Calculated properties

Compound; Space group; Case; Theory; Remark; Result; experiment
Li3YBi2; No. 164; (10-10) surface, slab thickness = 8.1 Å; GGA-PBE; -; "average nearest-neighbor distance 2.874 angstrom; film thickness t from the outermost nuclear positions 7.240 angstrom; shortest interatomic distance 2.769 angstrom"; -
Cd2ZnS2Te; No. 1; -; HSE06@PBE; -; calculated band gap 1.56 eV; -
TaWCSi; No. 2; neutral W on the Si site (W_Si), biaxial ε∥ = +1.2%, (001) plane in the ordered lattice's basis, cell size 24 atoms, μi at pure-element values; GGA-PBEsol; -; formation enthalpy 2.34 eV; -
CoMoS2Se2; Cm; sheet, 1 layer; GGA-PBE; -; vacuum work function 4.89 eV; -
Nb2Cr2CN; No. 99; Ta incorporated on the Nb sublattice (Ta_Nb) (next to 4 C and 1 N), sublattice concentration 1/8; SevenNet-0 (machine-learned potential); -; substitutional energy -0.22 eV; -
AgBiS2; No. 166; neutral S vacancy (V_S), supercell size: 28 atoms, reference: pure elements; PET-OMat-S (machine-learned potential); -; formation enthalpy 1.49 eV; -
CsCl-type IrGa; No. 221; -; r2SCAN+rVV10; -; V/N 13.8 Å³ per atom; volume = 13.55 Å³/atom (diffraction)
ordered In0.5Al0.5P0.5As0.5; No. 160; (11-20) surface, slab thickness = 6.2 Å; HSE06; -; EA 4.57 eV; -
V3NbO10; No. 38; -; GGA-PBE; -; V/N 15.2 Å³ per atom; -
MoPAs; Cmc21; (010) surface, 11.6 Å film; r²SCAN; doubtful: it includes the strain energy of another functional's geometry; surface energy 1.07 J m-2; -
ordered Al0.5Ga0.5N; No. 29; (100) surface, slab thickness = 5.5 Å; GGA-PBEsol; -; ionisation energy 5.76 eV; -
Fe2PtPd; No. 47; -; LDA; -; net magnetic moment μ 1.58 μB/atom; -
AlB2P2As; No. 156; -; PET-OMAD-S (machine-learned potential); -; B0 112 GPa; -
PtCrSb2; No. 164; (10-10) surface, slab thickness = 10.7 Å; GGA-PBE; doubtful: it includes the strain energy of another functional's geometry; surface energy 0.64 J m-2; -
ordered Zr0.5Ti0.5O2; No. 13; (001) surface, slab thickness = 10.2 Å; SevenNet-0 (machine-learned potential); -; surface energy 0.93 J m-2; -
ordered W0.5Mo0.5N; No. 44; -; GGA-PBE; -; calculated band gap 0.00 eV; -